trigonal TiSnTe4 (space group P3m1), Ga_Sn, 1 in 4 / rev-vdW-DF2 / mean density of states in a window of roughly ±0.4 eV centred on E_F 0.575 states/eV per atom
rhombohedral SiC3 (space group R3m), (11-20) surface, 7.1 Å film / PBE+D3(BJ) / WF 4.91 eV
B20-type rhodium germanide, (001) surface, 4.8 Å film / r²SCAN (remark: doubtful) / mean density of states in a window of roughly ±0.2 eV centred on E_F 0.333 states/eV per atom
orthorhombic Nb3CN2 (space group Immm), (001) surface, 18.8 Å film / PBEsol / mean nearest-neighbour distance 2.149 Å / vertical distance between the film's topmost and bottommost nuclei 17.16 Å / min. internuclear distance 2.051 Å
tetragonal GeSi5N8 (space group I-4), Ga_Si (site 2 of 2), 1 in 10 / SevenNet-0 (machine-learned potential) / energy of substitution 2.44 eV
tetragonal Fe2Co3Ga (space group P4/mmm), (110) surface, 6.0 Å film / PET-OMat-S (machine-learned potential) / E_surf 1.97 J/m2
monoclinic Hf2ZrS3Se3 (space group Cm), sheet, 3 layers / vdW-DF-C09 (remark: doubtful) / valence band maximum below the vacuum level 5.69 eV
trigonal In3AsSb2 (space group P-3m1), Se_As, 1 in 4 / PBEsol / unit-cell parameter a 4.110 Å / c-axis lattice parameter 10.66 Å / average of the 6 shortest interatomic distances from the doping site 2.906 Å / volume change per atom 0.600 %
CoCuSn2 (space group P-3m1), (10-10) surface, 3.4 Å film / PBE / WF 4.44 eV
rhombohedral ScInAl2O6 (space group R3), Sn_Al (site 1 of 2), 1 in 8 / PBE / energy of substitution 5.77 eV
Mg2PCl (space group P3m1), neutral Cl vacancy, 36-atom cell, from the pure elements / PBE / formation energy E_f 4.06 eV
rhombohedral antimony / PET-OMAD-S (machine-learned potential) / volume 29.8 A^3/atom [measured: volume 30.14 Å³/atom (diffraction)]
AlBNP (space group P3m1), (11-20) surface, 7.9 Å film / HSE06@PBE / valence band maximum below the vacuum level 5.64 eV
monoclinic Sc2In2AlN5 (space group C2/m) / PET-OMat-S (machine-learned potential) / Voigt–Reuss–Hill shear modulus 110.6 GPa / E_VRH 274.4 GPa / ν_VRH 0.241 / longitudinal sound velocity v_l (polycrystalline) 7.359 km s⁻¹ / S-wave velocity of the polycrystalline material 4.299 km s⁻¹ / Debye temperature from elastic wave velocities 627.7 K
diamond cubic tin, (110) surface, 4.6 Å film, hydrogen-capped / PBE / calculated minimum direct band gap 1.631 eV [measured: bulk Sn (α, Fd-3m): band gap 0.0 eV (300 K)]
trigonal Nb3W2Mo (space group P3m1) / LDA / mean density of states in a window of roughly ±0.2 eV centred on E_F 0.619 states/eV per atom